Computed values

Q: What does r²SCAN+rVV10 give for ordered Mg$_{0.25}$Hg$_{0.75}$Te(110) surface (P$\bar{4}$3m, cubic) (against: CdTe)?
A: The ionization energy (IE) calculated with a semilocal XC functional is 5.31 eV and the CBM depth below vacuum (semi-local functional) is 4.94 eV.

Q: What does r²SCAN+rVV10 give for the (10-2) surface of Ca3MoO6 (P21/c)?
A: The ionization energy (IE) calculated with a semilocal XC functional is 5.12 eV and the CBM depth below vacuum (semi-local functional) is 2.34 eV.

Task: estimate the r²SCAN result for AgMg$_{2}$GaSe$_{4}$(110) surface (I$\bar{4}$2m, tetragonal) (atoms: as cut, against: ZnSe) (remark: from the mean of two faces 1.0 eV apart).
Answer: ionization energy (IE) calculated with a semilocal XC functional 5.41 eV and CBM depth below vacuum (semi-local functional) 3.42 eV

Task: estimate the r²SCAN result for the (100) surface of Mg2PN3 (Cmc21) (remark: about 1.2 eV more on a face of like energy).
Answer: ionization energy (IE) calculated with a semilocal XC functional 3.79 eV and CBM depth below vacuum (semi-local functional) -0.51 eV

Q: What does r²SCAN+rVV10 give for NaGe$_{2}$N$_{3}$(110) surface (Cmc2$_{1}$, orthorhombic) (atoms: as cut)?
A: The ionization energy (IE) calculated with a semilocal XC functional is 5.53 eV and the CBM depth below vacuum (semi-local functional) is 2.23 eV.

Q: What does r²SCAN+rVV10 give for dibismuth tritelluride(0001) surface (R$\bar{3}$m, rhombohedral)?
A: The ionization energy (IE) calculated with a semilocal XC functional is 4.74 eV and the CBM depth below vacuum (semi-local functional) is 4.25 eV.
In experiments on Bi2Te3 (R-3m), the ionisation energy is 5.3 eV (photoemission threshold) and the electron affinity is 5.2 eV.

Task: estimate the r²SCAN+rVV10 result for Al$_{2}$Te$_{2}$S(001) surface (Pmmn, orthorhombic).
Answer: ionization energy (IE) calculated with a semilocal XC functional 5.88 eV and CBM depth below vacuum (semi-local functional) 3.83 eV

Q: What does r²SCAN+rVV10 give for the (510) surface of HgGa4As4Se (Cm)?
A: The ionization energy (IE) calculated with a semilocal XC functional is 5.20 eV and the CBM depth below vacuum (semi-local functional) is 4.41 eV.

Task: estimate the r²SCAN+rVV10 result for the (110) surface of KAlTe2 (I4/mcm) (atoms: as cut).
Answer: ionization energy (IE) calculated with a semilocal XC functional 2.75 eV and CBM depth below vacuum (semi-local functional) 0.66 eV

Task: estimate the r²SCAN+rVV10 result for the (010) surface of LiCoAsO4 (Pnma).
Answer: ionization energy (IE) calculated with a semilocal XC functional 5.24 eV and CBM depth below vacuum (semi-local functional) 3.58 eV

Task: estimate the r²SCAN+rVV10 result for magnesium hafnate(0001) surface (R$\bar{3}$, rhombohedral) (against: TiO2) (remark: about 1.5 eV more on a face of like energy).
Answer: ionization energy (IE) calculated with a semilocal XC functional 5.99 eV and CBM depth below vacuum (semi-local functional) 0.41 eV

Task: estimate the r²SCAN result for the (0001) surface of palmierite-type Ba3Nb2O8 (R-3m) (atoms: as cut).
Answer: ionization energy (IE) calculated with a semilocal XC functional 3.92 eV and CBM depth below vacuum (semi-local functional) -1.35 eV

Q: What does r²SCAN give for wurtzite cadmium(II) selenide(11$\bar{2}$0) surface (P6$_{3}$mc, hexagonal) (atoms: as cut)?
A: The ionization energy (IE) calculated with a semilocal XC functional is 5.35 eV and the CBM depth below vacuum (semi-local functional) is 4.26 eV.
Experimentally, CdSe (hexagonal, P63mc) has an electron affinity of 4.95 eV. Experimentally, CdSe (wurtzite, P63mc) has an ionisation energy of 6.62 eV (photothreshold).

Task: estimate the r²SCAN result for Bi$_{2}$Si$_{2}$O$_{7}$(010) surface (C2/m, monoclinic).
Answer: ionization energy (IE) calculated with a semilocal XC functional 5.56 eV and CBM depth below vacuum (semi-local functional) 2.81 eV

Task: estimate the r²SCAN+rVV10 result for Ba$_{2}$Ho(BO$_{3}$)$_{2}$Cl(001) surface (P2$_{1}$/m, monoclinic) (atoms: as cut, against: CdTe) (remark: 4f levels left out).
Answer: ionization energy (IE) calculated with a semilocal XC functional 4.01 eV and CBM depth below vacuum (semi-local functional) -0.70 eV

Task: estimate the r²SCAN result for the (110) surface of ZnTe (F-43m).
Answer: ionization energy (IE) calculated with a semilocal XC functional 5.40 eV and CBM depth below vacuum (semi-local functional) 3.69 eV
In experiments on it, the ionisation energy is 5.76 eV ((110) face). In experiments on ZnTe (F-43m), the electron affinity is 3.5 eV (approximate value).